First-principles data

Crystal	Space group	System	Theory	Remark	Result	measured
C6H6INO	P21	at 0.5 GPa	r2SCAN+rVV10+SOC	-	calculated minimum vertical band gap 3.662 eV	-
PtSnS4	P-4m2, no. 115	uniaxial strain ε = +1% along [001]	hybrid DFT (HSE06)	-	calculated minimum vertical band gap 2.497 eV; strain energy per atom 0.705 meV atom⁻¹; tension-positive uniaxial stress 0.655 GPa	-
InSbTe2	C2/m	-	hybrid DFT (HSE06)	-	calculated minimum vertical band gap 0.807 eV	-
Sn3Ti2SSe9	P3m1	-	hybrid DFT (HSE06)	-	calculated minimum vertical band gap 0.877 eV	-
ZrHf2Se6	R-3, no. 148	-	r2SCAN+D3(BJ)	-	calculated minimum vertical band gap 1.394 eV	-
CF2OS	P21/c	-2.25% biaxial strain in the (010) plane, other dimensions held	r2SCAN+rVV10	-	calculated minimum vertical band gap 3.559 eV	-
GaAsAl4N2P4	Cm, no. 8	at the lattice parameters of InGaAl4N2P4	hybrid DFT (HSE06)	-	calculated minimum vertical band gap 1.468 eV	-
Sn3Mg4GeAs8	P1, no. 1	-	TPSSh	-	calculated minimum vertical band gap 1.341 eV	-
C7H6As2	P2_1, no. 4	at the lattice parameters of C7H6P2	r2SCAN+rVV10	-	calculated minimum vertical band gap 2.113 eV	-
Ga3In2P5	Cm, no. 8	uniaxial strain ε = -1.2% along [010]	hybrid DFT (HSE06)	doubtful: the k-mesh, or the interpolation on it, may be too coarse	calculated minimum vertical band gap 2.020 eV	Ga0.6In0.4P (alloy, F-43m): optical gap = 1.85 eV (continuous film 3-3.5 nm thick on GaP(111), ion-implanted and annealed, light absorption edge extrapolation)
Pb4SeS3	Cmmm	-	HSE12	-	calculated minimum vertical band gap 0.966 eV	-
Zn2Sr4N2AsP	Pm, no. 6	-	mBJ	-	calculated minimum vertical band gap 1.869 eV	-
WMo2Se6	P-6m2	-1.5% biaxial strain in the (0001) plane	DD-r2SCANH	-	calculated minimum vertical band gap 2.059 eV	-
chalcopyrite silver aluminum selenide	-	+1% biaxial (001) strain at constant perpendicular cell length	DD-RSH-CAM	-	calculated minimum vertical band gap 2.615 eV	unstrained AgAlSe2 (I-42d): band gap = 2.7 eV (powder, diffuse reflectance)
Tl2NiF6	P-3m1, no. 164	at the lattice parameters of PdTl2F6	DFT (r2SCAN)	-	calculated minimum vertical band gap 1.554 eV	-
Y2CN2O2	P6_3/mmc, no. 194	-	DFT (r2SCAN)	-	calculated minimum vertical band gap 4.378 eV	-